* L12 Pt3Mn (Pm-3m), spins alternating (110) planes: PBEsol density of states within about 0.4 eV of the Fermi energy 0.872 states/eV per atom, largest on-site spin moment 3.773 μB [experiment: Pt3Mn (Pm-3m): ordered moment 3.72 μB (for Mn, Mn site, incompletely ordered alloy, polarized neutron diffraction)]
* ordered Hf0.5Ti0.5Si (Cmmm, orthorhombic): LDA (remark: doubtful) average band velocity magnitude at EF 4.306 10⁵ m/s
* B3NP2 (Imm2, orthorhombic), +2% (100) biaxial strain: PBEsol unit-cell parameter a 2.978 Å, b-axis length 9.192 Å, cell parameter along the c axis 4.319 Å, mass per unit volume 3.045 g/cm^3, mean nearest-neighbor separation 1.732 Å, distance from nitrogen to the closest atom in its first coordination shell 1.598 Å
* ordered AlP0.5As0.5 (R3m, rhombohedral): PBE frequency of the lowest Γ-point optical mode (negative values denote imaginary frequencies) 90.33 1/cm
* Pb2SnS2Te (Immm, orthorhombic), -1.5% (001) biaxial strain: PET-OMat-S (machine-learned potential) total energy per atom referenced to zero strain 3.231 meV/atom, ⟨σ∥⟩ (tension positive) -1.180 GPa
* YScGa4N6 (Cm, monoclinic), +0.8% (100) biaxial strain: r2SCAN computed minimum direct band gap 3.131 eV
* fcc Nb: PBE unit-cell parameter a 4.210 Å, mass per unit volume 8.271 g/cm^3, mean nearest-neighbor separation 2.977 Å, minimum distance from Nb to any other atom 2.977 Å [experiment: Nb (cubic, Im-3m): density 8.57 g/cm³ (298 K)]
* CdC6 (P6/mmm, hexagonal), under 6 GPa pressure: PBE mass per unit volume 3.334 g/cm^3, mean nearest-neighbor separation 1.677 Å, distance from carbon to the closest atom in its first coordination shell 1.411 Å, d_max from C to its first coordination shell 1.414 Å, (V − V0)/V0 -30.44 %
* Hf2Ni2GeSi3 (Pm, monoclinic): WC (remark: doubtful: it includes the strain energy of another functional's geometry) E_f -0.42 eV atom⁻¹
* Nb3MoCrN5 (P3m1): PET-MAD-S 1.6 (machine-learned potential) cell volume per atom 10.2 A^3/atom
* HfO2, ultrathin sheet, in-plane εxx = εyy = -1.2%: PBE mean nearest-neighbor separation 2.093 Å, geometric thickness (center to center of the outermost atoms) 1.965 Å, distance from oxygen to the closest atom in its first coordination shell 2.093 Å, d_max from O to its first coordination shell 2.093 Å
* Ca3SiSe (P3m1, trigonal): RPBE (remark: doubtful: it includes the strain energy of another functional's geometry) E_f -0.77 eV atom⁻¹
* SrCaZrTiO6 (P-42c, tetragonal): rigid-ion Morse (force field) cell volume per atom 12.7 A^3/atom
* Sr2ZrTiO6 (Fm-3m, cubic): GW (G0W0 from PBE) computed minimum direct band gap 3.876 eV
* Sr2RuO2S2 (I4/mmm, tetragonal), +0.75% (110) biaxial strain: WC density of states within about 0.2 eV of the Fermi energy 0.503 states/eV per atom, spin polarization near the Fermi level -37.44 %, largest on-site spin moment 1.206 μB
* ordered Sn0.5Ge2.5N4 (F-43m, cubic), ε = +1.6% along [001], all other strain components zero: PET-MAD-S 1.6 (machine-learned potential) total energy per atom referenced to zero strain 2.638 meV/atom, stress along the uniaxial loading direction (positive for tension) 5.009 GPa
* ZrGa3 (I4/mmm, tetragonal): PBE density of states within about 0.2 eV of the Fermi energy 0.288 states/eV per atom, average band velocity magnitude at EF 7.199 10⁵ m/s
* TaNbO5 (P21/m), +1.2% uniaxial strain along [010]: PET-OMat-S (machine-learned potential) cell volume per atom 14.4 A^3/atom
* AlBN2 (Amm2, orthorhombic), under 2 GPa pressure: LDA computed minimum direct band gap 2.845 eV
* LaAsSe3 (P21/m): PET-MAD-S 1.6 (machine-learned potential) frequency of the lowest Γ-point optical mode (negative values denote imaginary frequencies) 22.47 1/cm
* MoV3O8 (Cm): LDA cell volume per atom 11.0 A^3/atom
* CdHg2STe2 (P3m1, trigonal): Stillinger-Weber (force field) bulk modulus B0 49 GPa
* ordered Si1.5Ge0.5C (I-4m2, tetragonal): vdW-DF density of states within about 0.2 eV of the Fermi energy 0.193 states/eV per atom
* Ti2CSi (R-3m, rhombohedral), under 2 GPa pressure: PBE density of states within about 0.2 eV of the Fermi energy 0.464 states/eV per atom, average band velocity magnitude at EF 3.945 10⁵ m/s
* B1 LaAs, -1.2% (001) biaxial strain: PBE mass per unit volume 6.104 g/cm^3, mean nearest-neighbor separation 3.059 Å, distance from arsenic to the closest atom in its first coordination shell 3.059 Å, d_max from As to its first coordination shell 3.108 Å, strain perpendicular to the (001) plane 0.374 %
* Sn2CdO3 (Cmme, orthorhombic), constrained to the Sn2ZnO3 lattice: rev-vdW-DF2 mean nearest-neighbor separation 2.196 Å, average nearest-neighbor distance at the 4-coordinate Cd site 2.259 Å
* Ga4PAs2Sb (Pmm2, orthorhombic): PBEsol (remark: without LO-TO splitting) top zone-centre optical mode 336 1/cm
* Y3Fe2Si3 (Cmcm, orthorhombic): PBE unit-cell parameter a 4.079 Å, b-axis length 10.55 Å, cell parameter along the c axis 13.61 Å
* B2 RuAl (Pm-3m): optB88-vdW cell volume per atom 13.8 A^3/atom [experiment: volume 13.39 Å³/atom (diffraction)]
* GaSc4Al2N7 (I4mm, tetragonal): MS2 computed electronic band gap 0.65 eV
* ordered ZnSe0.5Te0.5 (P3m1, trigonal): PBEsol (remark: without LO-TO splitting) top zone-centre optical mode 212 1/cm
* PbZnO2 (P4mm), +1.2% uniaxial strain along [110]: rev-vdW-DF2 mean transverse normal strain -0.562 %